Pd₈ZnBi₂ (C2/m) by DFT (r2SCAN) -> CIELAB lightness L* 81, a* 0.00, CIE 1976 b* coordinate 3, CIELAB chroma C* 3
K₂AgMgBr₅ (Cmc2₁) by r2SCAN+rVV10 -> nearest-neighbour Mg–Br distance 2.57 angstrom, nearest-neighbour Ag–Br distance 2.62 angstrom, nearest-neighbour K–Br distance 3.18 angstrom
MgZr₂Zn₂ (P4/mbm) by DFT (r2SCAN) -> width of the photon-energy range with hyperbolic dispersion 0.00 eV, average interband dielectric loss factor ε″ over the 800–2500 nm band 35
Ca₂Pt₄AuSi₃ (P-4m2) by DFT (r2SCAN) -> theoretical density 10.4 g cm⁻³
LaAg2SnGe (I4mm) by DFT (r2SCAN) -> nearest-neighbour Sn–Ge distance 2.63 angstrom, nearest-neighbour Ag–Ge distance 2.66 angstrom, nearest-neighbour La–Ge distance 3.39 angstrom
BaAuTe2 (I-42d) by r2SCAN+rVV10 -> Ba 5d partial density of states at the Fermi level per eV per Ba atom 0.087, Au 5d partial density of states at the Fermi level per eV per Au atom 0.15, Te 5s partial density of states at the Fermi level per eV per Te atom 0.011, Te 5p partial density of states at the Fermi level per eV per Te atom 0.30
Ni₂AuSn₂Sb₂ (R-3m) by DFT (r2SCAN) -> nearest-neighbour Ni–Sb distance 2.59 angstrom, nearest-neighbour Ni–Au distance 2.72 angstrom, nearest-neighbour Ni–Sn distance 2.81 angstrom
PbCuF4 (I4/mcm) by DFT (r2SCAN) -> effective hole mass parallel to the ab plane 2.2 m_e, m_h* along c 2.6 m_e
Y2O2(CN2) (P63/mmc) by DFT (r2SCAN) -> shear modulus of elasticity 27.9 GPa, Young's modulus of elasticity 78.1 GPa, Poisson's coefficient ν 0.40, theoretical density 4.26 g cm⁻³, modulus of hydrostatic compression 129 GPa, universal anisotropy index A^U 5.7
KAg₂SbS₃ (P-1) by DFT (r2SCAN) -> elastic constant C11 49.2 GPa, elastic constant C12 20.4 GPa, elastic constant C13 21.2 GPa, elastic constant C22 41.6 GPa, elastic constant C23 20.7 GPa, elastic constant C33 39.3 GPa
Lu₃PO₃ (C2/m) by r2SCAN shifted to the HSE06 gap -> static refractive index n(0) 2.55, electronic contribution to the dielectric constant 6.52, real part of the complex refractive index at 589 nm 2.82, double refraction at long wavelengths 0.371, Δn at 589 nm 0.720, direct-transition absorption onset at α = 1 × 10⁴ cm⁻¹ 2.40 eV
ScMg₂Ir₂ (Cmmm) by DFT (r2SCAN) -> magnitude of C_Q(Mg) 6.00 MHz, highest nuclear quadrupole resonance frequency of magnesium 1.74 MHz
Y₆Si₂PSe₃ (C2/m) by DFT (r2SCAN) -> elastic constant C44 73.7 GPa, elastic constant C55 46.2 GPa, elastic constant C66 42.4 GPa, elastic constant C15 14.3 GPa, elastic constant C25 -7.1 GPa, elastic constant C35 -5.9 GPa
RbGaI₂ (R-3m) by r2SCAN+rVV10 -> m*_DOS (electrons) 0.58 m_e, effective DOS N_c (T = 300 K) 1.1e+19 cm⁻³, energy distance from the lowest conduction band to the next 1.02 eV, effective mass of a hole (m*_h) 3.1 m_e, hole DOS mass m_dh 12 m_e, effective density of states at the valence band edge at 300 K 1.1e+21 cm⁻³
La2Ge2Bi (P4/mbm) by r2SCAN+rVV10 -> position of the reflectivity dip 740 nm, dip reflectivity R_dip 51 %
Sr₉In₄ (I4/m) by DFT (r2SCAN) -> bulk elastic modulus 22 GPa
Cs₃Fe₂F₉ (P6₃/mmc) by r2SCAN+U -> elastic constant C11 45.2 GPa, elastic constant C12 22.4 GPa, elastic constant C13 14.2 GPa, elastic constant C33 34.3 GPa, elastic constant C44 12.3 GPa
Y4IrAl12 (Im-3m) by DFT (r2SCAN) -> E_form -0.59 eV atom⁻¹
Ti₃CuZn₁₂ (P4/mmm) by DFT (r2SCAN) -> shear modulus of elasticity 61.5 GPa, Young's modulus of elasticity 156 GPa, Poisson's coefficient ν 0.27, theoretical density 7.24 g cm⁻³, modulus of hydrostatic compression 113 GPa, universal anisotropy index A^U 0.50
MgInSn6 (P4/mmm) by DFT (r2SCAN) -> zz component of the Mg electric-field-gradient tensor in its principal axis system 0.06 ×10²¹ V/m², η_Q(Mg) 0.00, magnitude of C_Q(Mg) 0.305 MHz, highest nuclear quadrupole resonance frequency of magnesium 0.092 MHz, zz component of the In electric-field-gradient tensor in its principal axis system 6.48 ×10²¹ V/m², η_Q(In) 0.00
ZnIn₆Sb₂ (P-62m) by r2SCAN+rVV10 -> zz component of the Zn electric-field-gradient tensor in its principal axis system -0.93 ×10²¹ V/m², η_Q(Zn) 0.00, magnitude of C_Q(Zn) 2.74 MHz, highest nuclear quadrupole resonance frequency of zinc 0.821 MHz, zz component of the Sb electric-field-gradient tensor in its principal axis system -7.37 ×10²¹ V/m², η_Q(Sb) 0.00
C₁₅H₁₄BrNO₄ (P1) by hybrid DFT (HSE06) -> calculated band gap 5.61 eV
C₆H₁₅BaO₁₃P₃ (P-1) by r2SCAN + SOC -> valence-band spin splitting 0.00 meV, k-linear spin-splitting coefficient of the valence band 0.00 eV Å, magnitude of the conduction-band spin splitting 0.00 meV, conduction band spin splitting parameter α_c 0.00 eV Å
YMg₁₁Cu (C2/m) by DFT (r2SCAN) -> shear modulus of elasticity 32.2 GPa, Young's modulus of elasticity 78.0 GPa, Poisson's coefficient ν 0.21, theoretical density 2.42 g cm⁻³, modulus of hydrostatic compression 44.9 GPa, universal anisotropy index A^U 0.18
Er5Tl3 (I4/mcm) by DFT (r2SCAN) -> interband ε_2 at 0.5 eV 56, interband ε_2 at 0.75 eV 46, interband ε_2 at 1 eV 40, interband ε_2 at 1.25 eV 33, interband ε_2 at 1.5 eV 25, interband ε_2 at 2 eV 12
YbPdSn2 (Cmcm) by DFT (r2SCAN) -> elastic constant C11 135 GPa, elastic constant C12 46.3 GPa, elastic constant C13 76.5 GPa, elastic constant C22 106 GPa, elastic constant C23 46.9 GPa, elastic constant C33 103 GPa
Ca₂Cu₃AuSn₄ (P-4m2) by DFT (r2SCAN) -> volume-specific absorption cross-section σ_abs/V of a small sphere in H₂O (400–700 nm) 21 μm²/μm³, volume-specific absorption cross-section σ_abs/V of a small sphere in H₂O (700–1350 nm) 5.5 μm²/μm³
La₈NiAg₂ (C2/m) by DFT (r2SCAN) -> ħω_p (intraband, unscreened) 2.28 eV, lowest bare plasma energy over all polarisations 2.00 eV, lowest-energy plasmon 11.06 eV, quasi-static Q_LSPR (−ε_1/ε_2) at 633 nm 0.51, solar absorptance α_s (opaque) 33 %, fraction of daylight transmitted by a 10-nm-thick film 22 %
PtCuZn₂ (I4/mmm) by DFT (r2SCAN) -> magnitude of C_Q(Zn) 7.26 MHz, highest nuclear quadrupole resonance frequency of zinc 2.18 MHz
Tb₄Sb₃ (I-43d) by r2SCAN+rVV10 -> volume 27.5 A^3/atom; vs experiment: volume = 27.44 Å³/atom (diffraction)
AgSCl₅ (Imma) by r2SCAN+rVV10 -> zz component of the Ag electric-field-gradient tensor in its principal axis system -8.56 ×10²¹ V/m², η_Q(Ag) 0.85, zz component of the S electric-field-gradient tensor in its principal axis system -10.6 ×10²¹ V/m², η_Q(S) 0.24, magnitude of C_Q(S) 17.8 MHz, highest nuclear quadrupole resonance frequency of sulfur 9.00 MHz
PdAg₂Zn₉ (P-1) by DFT (r2SCAN) -> bulk elastic modulus 109 GPa